formula; symmetry; system; expt.; method; remark; result
dolomite-type CaB2SnO6; -; -; -; AM05; doubtful; directionally averaged hole effective mass (harmonic mean) 2.801 mₑ
body-centered cubic sodium; -; -; volume = 39.49 Å³/atom (293 K, diffraction); GGA-PBE; -; cell volume per atom 37 A^3/atom
tetragonal ZnCdSnO3; P4mm; -; -; rev-vdW-DF2; -; cell volume per atom 16 A^3/atom
bcc iron; Im-3m; -1.2% uniaxial deformation along [001]; unstrained Fe (Im-3m): band gap = 0 eV (a metal, no gap); LAK; -; theoretical band gap E_g 0.0 eV
vanadium ditelluride (VTe2); -; two-dimensional structure; -; revPBE; doubtful; "density of states N(E) averaged over approximately E_F ± 0.2 eV 0.746 states/eV per atom; average two-dimensional elastic modulus E_2D 16.36 N/m; maximum local spin moment 1.696 μ_B"
tetragonal TaGa3; I4/mmm; +2% biaxial strain parallel to (001); -; GGA-PBEsol; without LO-TO splitting; maximum zone-center phonon frequency (no LO-TO splitting) 205 cm-1
trigonal Ga5AlN6; P3m1; -0.5% uniaxial deformation along [11-20]; -; GGA-PBEsol; -; CBM effective mass 0.20 mₑ
GaIn3N4; Pmm2; -; -; WC; -; theoretical band gap E_g 0.0 eV
tetragonal ordered Ge2.5Sn0.5N4; I-4; -; -; r²SCAN; doubtful: it includes the strain energy of another functional's geometry; ΔE_f 0.0 eV atom⁻¹
NiClI; -; two-dimensional structure, +0.5% equibiaxial in-plane strain; -; HSE03; -; maximum local spin moment 1.533 μ_B
cubic perovskite cesium lead tribromide; -; -; -; GGA-PBE; -; theoretical E_g (direct) 1.273 eV
ScCa2TaO6; Pmm2; -; -; DFT-LDA; -; theoretical E_g (direct) 2.906 eV